Simulation summary

YV2Sn2 (space group I4/mmm) was studied in r²SCAN, where its density equals 6.838 g/cc, its mean nearest-neighbor separation equals 2.784 angstrom, its a-axis length equals 4.042 angstrom, its lattice parameter c equals 12.73 angstrom and its average distance from the Sn site to its 5 nearest neighbors equals 2.713 angstrom.
V6RuMo (space group No. 123) was studied in r²SCAN, where its density equals 7.762 g/cc, its mean nearest-neighbor separation equals 2.590 angstrom, its a-axis length equals 4.229 angstrom, its lattice parameter c equals 6.013 angstrom and its average distance from the Ru site to its 8 nearest neighbors equals 2.586 angstrom.
Cu4TiTe4 (space group I-42m) was studied in HSE, where its density equals 6.162 g/cc, its mean nearest-neighbor separation equals 2.580 angstrom, its a-axis length equals 6.006 angstrom, its lattice parameter c equals 12.14 angstrom and its mean interatomic distance between tellurium and its 5 nearest neighbouring atoms equals 2.615 angstrom.
HfTiCSb (space group No. 187) was studied in r²SCAN, where its density equals 9.260 g/cc, its mean nearest-neighbor separation equals 2.404 angstrom, its a-axis length equals 3.339 angstrom, its lattice parameter c equals 13.38 angstrom and its average distance from the Ti site to its 3 nearest neighbors equals 2.207 angstrom.
Zr5S2Se6Te2 (space group No. 156) was studied in rVV10, where its density equals 5.223 g/cc, its mean nearest-neighbor separation equals 2.715 angstrom, its a-axis length equals 3.831 angstrom, its lattice parameter c equals 31.25 angstrom and its mean first-shell distance at the Zr site equals 2.717 angstrom.
AuAg2Sn2Sb (space group No. 166) was studied in r²SCAN, where its density equals 8.990 g/cc, its mean nearest-neighbor separation equals 2.760 angstrom, its a-axis length equals 5.428 angstrom, its lattice parameter c equals 16.76 angstrom and its average distance from the Ag site to its 8 nearest neighbors equals 3.060 angstrom.
MnAg2AuS4 (space group No. 121) was studied in GGA-PBEsol, where its density equals 6.052 g/cc, its mean nearest-neighbor separation equals 2.252 angstrom, its a-axis length equals 5.559 angstrom, its lattice parameter c equals 10.58 angstrom, its mean interatomic distance between silver and its 4 nearest neighbouring atoms equals 2.466 angstrom and its mean interatomic distance between gold and its 4 nearest neighbouring atoms equals 2.448 angstrom.
Within r²SCAN, LiZn3 (space group No. 194) is found to have a density of 6.122 g/cc, a mean nearest-neighbor separation of 2.661 angstrom, an a-axis length of 5.435 angstrom, a lattice parameter c of 4.306 angstrom and an average distance from the Li site to its 12 nearest neighbors of 2.689 angstrom.
Within r²SCAN, Rb2HgF5 (space group No. 123) is found to have a density of 4.662 g/cc, a mean nearest-neighbor separation of 2.355 angstrom, an a-axis length of 6.072 angstrom, a lattice parameter c of 4.506 angstrom and an average distance from the Rb site to its 10 nearest neighbors of 3.097 angstrom.
zirconium ditelluride (space group No. 166) was studied in r²SCAN+D3(BJ), where its density equals 6.141 g/cc, its mean nearest-neighbor separation equals 2.901 angstrom, its a-axis length equals 3.976 angstrom, its lattice parameter c equals 61.57 angstrom and its average distance from the Te site to its 3 nearest neighbors equals 2.902 angstrom. Experimentally, ZrTe2 (P-3m1) has a density of 6.38 g/cm³.
Within r²SCAN, magnesium hexafluorotitanate (space group No. 225) is found to have a density of 2.722 g/cc, a mean nearest-neighbor separation of 1.881 angstrom, an a-axis length of 7.687 angstrom and an average distance from the Ti site to its 6 nearest neighbors of 1.867 angstrom.
Pb4Se3S (space group Cm) was studied in GGA-PBEsol, where its density equals 6.396 g/cc, its mean nearest-neighbor separation equals 2.741 angstrom, its b equals 4.028 angstrom, its lattice parameter c equals 11.58 angstrom and its mean first-shell distance at the Pb site equals 2.874 angstrom.
Within r²SCAN, TiIrAgGa (space group F-43m) is found to have a density of 11.37 g/cc, a mean nearest-neighbor separation of 2.706 angstrom, an a-axis length of 6.249 angstrom and an average distance from the Ag site to its 8 nearest neighbors of 2.706 angstrom.
Within HSE, orthorhombic zinc tin nitride (space group No. 33) is found to have a density of 6.540 g/cc, a mean nearest-neighbor separation of 2.052 angstrom, an a-axis length of 5.847 angstrom, a b of 6.741 angstrom, a lattice parameter c of 5.465 angstrom and a mean interatomic distance between tin and its 4 nearest neighbouring atoms of 2.058 angstrom. When ZnSnN2 (Pna21) is measured, a = 5.954 Å (film, synchrotron XRD, on the paper's own axes).
Within r²SCAN, ZrCu5 (space group No. 191) is found to have a density of 8.316 g/cc, a mean nearest-neighbor separation of 2.488 angstrom, an a-axis length of 4.816 angstrom, a lattice parameter c of 4.066 angstrom and an average distance from the Zr site to its 6 nearest neighbors of 2.780 angstrom.
Within r²SCAN, TiAuIn (space group No. 216) (+2% isotropic strain within the (001) plane) is found to have a density of 9.414 g/cc, a mean nearest-neighbor separation of 2.743 angstrom, a shortest Ti–X distance (X in the first shell) of 2.743 angstrom, a maximum first-shell Ti–neighbour separation r_max of 2.743 angstrom and an out-of-plane strain normal to (001) of -2.199 %.